Simulation summary

1. wurtzite silicon carbide: PBEsol calculated smallest valence-to-conduction band gap at the same k-point 3.830 eV [measured: SiC (cubic, F-43m): smallest direct gap = 6.0 eV (300 K)]
2. GaAl3N4 (P-43m, cubic): PBE calculated smallest valence-to-conduction band gap at the same k-point 3.440 eV [measured: Al0.75Ga0.25N (alloy, wurtzite, P63mc): band gap = 5.25 eV (film, 300 K, deep-UV photoluminescence)]
3. Ge2Bi2Te5 (R3m, rhombohedral), (0001)-plane biaxial strain: +1.5%: PBE0 (remark: doubtful: the step to a band edge, which was taken from another method's bands, may not hold here) calculated smallest valence-to-conduction band gap at the same k-point 0.783 eV
4. Mg2HgZn3S6 (P3m1, trigonal): HSE06@PBE calculated smallest valence-to-conduction band gap at the same k-point 2.013 eV
5. Pb3W2O9 (R-3c, rhombohedral): SCAN calculated smallest valence-to-conduction band gap at the same k-point 3.332 eV
6. CdZn2S3 (R3, rhombohedral): HSE06@PBE calculated smallest valence-to-conduction band gap at the same k-point 2.606 eV
7. InGa5As6 (Pmm2, orthorhombic), under +6.75% shear between [001] and [100]: HSE06@PBE (remark: doubtful: the step to a band edge, which was taken from another method's bands, may not hold here) calculated smallest valence-to-conduction band gap at the same k-point 0.247 eV
8. MgZnO2 (C2/m, monoclinic), [010] axis strained uniaxially by +3%: PBEsol calculated smallest valence-to-conduction band gap at the same k-point 1.821 eV [measured: MgZnO2 (alloy, P63mc): band gap = 4.5 eV (film)]
9. CsPbBr2Cl (P4/mmm, tetragonal): PBEsol0 calculated smallest valence-to-conduction band gap at the same k-point 3.201 eV [measured: CsPbBr2Cl (alloy, Pnma): band gap = 2.59 eV]
10. SrPbZr2O6 (Pmm2, orthorhombic), (010)-plane biaxial strain: +1.6%: HSE06 calculated smallest valence-to-conduction band gap at the same k-point 4.905 eV
11. InGa2AlO6 (R3, rhombohedral), (0001)-plane biaxial strain: -2.4%: PBE calculated smallest valence-to-conduction band gap at the same k-point 3.076 eV
12. Ge3SiO8 (Cmmm, orthorhombic): PBE0@PBE calculated smallest valence-to-conduction band gap at the same k-point 4.472 eV
13. LaTaO4 (lanthanum tantalate) (P-4m2, tetragonal): r2SCAN calculated smallest valence-to-conduction band gap at the same k-point 3.083 eV
14. CsY2CAs (P4mm): r2SCAN calculated smallest valence-to-conduction band gap at the same k-point 0.659 eV
15. B6Sb (R-3m, rhombohedral): revPBE calculated smallest valence-to-conduction band gap at the same k-point 2.332 eV
16. AgReO4 (silver perrhenate) (I4_1/a, tetragonal): HSE06@PBE calculated smallest valence-to-conduction band gap at the same k-point 4.319 eV